Simulation summary

When NaCd2InSe4 [I-42m, No. 121] (on the lattice of AgCd2InSe4) is calculated with GW (G₀W₀@PBE), the calculated band gap is 2.13 eV. We ran TASK on Cu2GeAs2 [I-42d, No. 122] and found that its calculated band gap is 0.00 eV. When ZnTe (F-43m) is measured, the band gap is 2.39 eV (2 K). When ZnTe [P63/mmc, No. 194] is calculated with vdW-DF-C09, the calculated band gap is 0.00 eV. When ordered SrMg0.25Zn0.75 [I4/mmm, No. 139] is calculated with DFT-PBEsol, the calculated band gap is 0.00 eV. We ran DFT (LDA) on Co2CuSn4 [C2/m] and found that its calculated band gap is 0.00 eV. We ran MS-PBEl on La3YLu2O9 [P3m1, No. 156] (+1.5% uniaxial strain along [0001], other dimensions held) and found that its calculated band gap is 4.06 eV. We ran vdW-DF2 on Ag2SnTiTe4 [Fmm2, No. 42] and found that its calculated band gap is 0.42 eV. In experiments on unstrained HfO2 (monoclinic, P21/c), the band gap is 6.0 eV (approximate). We ran GW (G₀W₀@PBE) on monoclinic HfO2 [P21/c, No. 14] (-0.75% biaxial strain in the (001) plane) and found that its calculated band gap is 5.67 eV. We ran DFT-r2SCAN on Cs2NaP [P63/mmc, No. 194] (on the lattice of Rb2NaP) and found that its calculated band gap is 1.00 eV. When TlNO2 [P3121] (-2.4% biaxial strain in the (0001) plane) is calculated with DFT-HSE06, the calculated band gap is 3.04 eV. Measurements on unstrained ScCuO2 (3-layer polytype, R-3m) find an optical gap of 3.88 eV (powder, UV-vis absorption spectra). We ran DFT-HSE06 on delafossite ScCuO2 [R-3m, No. 166] (+3% biaxial strain in the (11-20) plane) and found that its calculated band gap is 3.61 eV. When TiPt3Al5 [Imm2, No. 44] (+2% uniaxial strain along [100]) is calculated with LAK, the calculated band gap is 0.00 eV. We ran DFT-HSE06 on ordered Ga0.8Al0.2P0.4As0.6 [Imm2, No. 44] (+2.4% biaxial strain in the (010) plane) and found that its calculated band gap is 1.63 eV. We ran GLLB-SC on Cd7BeS6Se2 [P3m1, No. 156] (+2% biaxial strain in the (11-20) plane) and found that its calculated band gap is 1.38 eV. We ran DFT-HSE06 on ZrSnPt2S8 [C2/m, No. 12] (on the lattice of TiSnPt2S8) and found that its calculated band gap is 1.29 eV. We ran mBEEF on PbGe3 [P-4m2] (on the lattice of SnGe3) and found that its calculated band gap is 0.00 eV. We ran DFT-HSE06 on V2MoSe6 [P-6m2] and found that its calculated band gap is 0.38 eV. When CaCu2In2S5 [P1, No. 1] is calculated with HSEsol, the calculated band gap is 1.21 eV. When ZrFePd2 [I4/mmm] is calculated with PBEsol+DMFT, the calculated band gap is 0.00 eV. We ran DFT-HSE06 on BaAg2Si [R3m] (on the lattice of BaCu2Si) and found that its calculated band gap is 0.00 eV. As measured, PtCu3 (disordered fcc (A1), Fm-3m) has a band gap of 0 eV (metallic, no gap). We ran DFT-HSE06 on PtCu3 [Pmm2, No. 25] and found that its calculated band gap is 0.00 eV. In the lab, ZnSnP2 (chalcopyrite, I-42d) shows a band gap of 1.45 eV (300 K, direct, undoped). We ran mBJ on ZnSnP2 [Aem2, No. 39] and found that its calculated band gap is 1.16 eV. When Ba2CaCu2Tl2O8 [I4/mmm] (+1.6% uniaxial strain along [100]) is calculated with WC, the calculated band gap is 0.00 eV. We ran optB88-vdW on InGaCdO4 [R3m] and found that its calculated band gap is 0.53 eV. We ran vdW-DF-cx on Ti3Nb2Ru3 [Cmmm] (+1.5% shear strain between [010] and [100]) and found that its calculated band gap is 0.00 eV. We ran rVV10 on C2N2S [Pbca, No. 61] (+1% biaxial strain in the (100) plane) and found that its calculated band gap is 3.50 eV. We ran DFT-r2SCAN on LaPd6Sb [P4/mmm, No. 123] and found that its calculated band gap is 0.00 eV. We ran DFT-HSE06 on C7H10Se5 [P1, No. 1] and found that its calculated band gap is 2.37 eV. Measurements on unstrained HgTe (phase not stated) find a band gap of 0.0 eV (zero-gap material). We ran DFT-HSE06 on cinnabar HgTe (-1.2% uniaxial strain along [0001]) and found that its calculated band gap is 1.32 eV. We ran DFT-r2SCAN on Ba2CoPtN [P4/mmm] (remark: not the ground state; doubtful) and found that its calculated band gap is 0.00 eV. When C10H4O2Se4 [P-1, No. 2] is calculated with DD-r2SCANH, the calculated band gap is 2.42 eV. We ran DFT (LDA) on CoMn [P4/mmm, No. 123] and found that its calculated band gap is 0.00 eV.